## AlGaInN$_3$ (space group Pmm2, #25)
r²SCAN+D4 results
computed band gap: 1.6 eV

## PtPdAgGa (space group P4mm), on the lattice of PtPdAgAl
PBEsol+SOC results
density of states within about 0.2 eV of the Fermi energy: 0.268 states/eV per atom
avg. Fermi velocity v$_F$: 8.963 10⁵ m/s

## AgInTiZn (space group P4mm, #99)
DFT-r2SCAN results
density of states within about 0.2 eV of the Fermi energy: 0.522 states/eV per atom
avg. Fermi velocity v$_F$: 4.217 10⁵ m/s
intraband plasma frequency ω$_p$ (isotropic average): 4.132 eV
Drude plasma frequency for light polarized in the basal plane: 4.182 eV
Drude plasma energy ħω_p along the c axis: 4.031 eV
mean ρ$_0$ × λ over crystal directions: 14.67 10⁻¹⁶ Ω m²

## Mg4Ga2AsPN8 (space group Pm)
DFT-r2SCAN results
theoretical density: 4.150 g/cm³
mean nearest-neighbour (NN) spacing: 1.828 Å
unit cell dimension a: 5.127 Å
cell parameter along the b axis: 6.236 Å
lattice constant c: 5.690 Å
cell angle beta (conventional cell): 90.07 °

## Cl$_5$ORb$_2$W (space group I4mm, #107), +1.5% uniaxial strain along [001]
DFT-PBEsol results
volume: 26 Å³/atom

## AgAl$_4$Si (space group I4$_1$/amd, #141)
LAK results
density of states within about 0.4 eV of the Fermi energy: 0.276 states/eV per atom

## HfInNZr (space group P$\bar{3}$m1, #164)
DFT-HSE06 results
volume: 17 Å³/atom

## ZrRuTe (space group F-43m), +2.4% uniaxial strain along [111], other dimensions held
revTPSS results
E(ε) − E(0): 8.234 meV atom⁻¹
applied uniaxial stress (σ > 0 for tension): 5.288 GPa

## Cu3AsSe4 (space group I-42m)
DFT-PBEsol results
volume: 21 Å³/atom

## AuCu$_2$GeLa$_4$ (space group Pmm2, #25)
DFT-PBEsol results
theoretical density: 7.895 g/cm³
mean nearest-neighbour (NN) spacing: 2.884 Å
unit cell dimension a: 4.153 Å
cell parameter along the b axis: 4.337 Å
lattice constant c: 11.12 Å
average bond length from Au to its 9 closest atoms: 3.051 Å

## Hf$_2$N$_3$W (space group I4/mmm, #139)
DFT-HSE06 results
volume: 11 Å³/atom

## Ni3Ga2Al (space group P-3m1)
SevenNet-0 (machine-learned potential) results
formation energy: -0.5 eV/atom

## AuAgZn2 (space group Fm-3m)
r²SCAN-L results
density of states within about 0.2 eV of the Fermi energy: 0.237 states/eV per atom
avg. Fermi velocity v$_F$: 14.30 10⁵ m/s

## CuMgTiZn (space group F$\bar{4}$3m, #216)
OFR2 results
volume: 15 Å³/atom

## Au$_3$InSc$_4$ (space group R$\bar{3}$m, #166), at 3 GPa
DFT-PBEsol results
softest optical mode frequency at q = 0 (negative if unstable): 28.83 cm-1

## Cu$_4$Se$_4$Ti (space group I$\bar{4}$2m, #121)
HISS+SOC results
computed band gap: 2.3 eV
measured: Cu4Se4Ti (cubic, sulvanite-related 2x2x2 superstructure, F-43c): band gap 1.15 eV (film, spectroscopic ellipsometry)

## Ni$_5$Ta (space group Cmmm, #65), -1.5% biaxial strain in the (001) plane
DFT-r2SCAN results
remark: without LO-TO splitting
ω$_{max}$(Γ): 285 cm-1

## chalcopyrite CuGaS$_2$, +0.75% biaxial strain in the (001) plane
evGW0@PBEsol results
computed smallest direct gap: 1.854 eV
measured: unstrained CuGaS2 (chalcopyrite, I-42d): band gap 2.38 eV (298 K)

## CdMgP$_4$Sn$_2$ (space group I$\bar{4}$, #82)
PET-OMat-S+D3(BJ) (machine-learned potential) results
volume: 25 Å³/atom

## Ag6TeS6 (space group R-3m)
WC results
remark: doubtful: it includes the strain energy of another functional's geometry
formation energy: 0.0 eV/atom

## In$_2$Pt$_3$Sr (space group P6/mmm, #191), on the lattice of SrPt3Al2
DFT (LDA) results
computed band gap: 0.0 eV

## MoNbSeTe$_3$ (space group P3m1, #156), +3% biaxial strain in the (0001) plane, other dimensions held
DFT-r2SCAN results
density of states within about 0.2 eV of the Fermi energy: 0.274 states/eV per atom
spin polarization near the Fermi level: -63.93 %
max. atomic spin moment m$_s$: 0.630 μ_B

## Au$_4$SbSr (space group F$\bar{4}$3m, #216)
DFT-r2SCAN results
bulk modulus K: 96 GPa

## Ca4Sn2Te3Se3 (space group C2/m)
DFT-PBEsol results
remark: doubtful: it relaxed to a cell whose proportions differ from the given one's by over 8%
formation energy: -1.3 eV/atom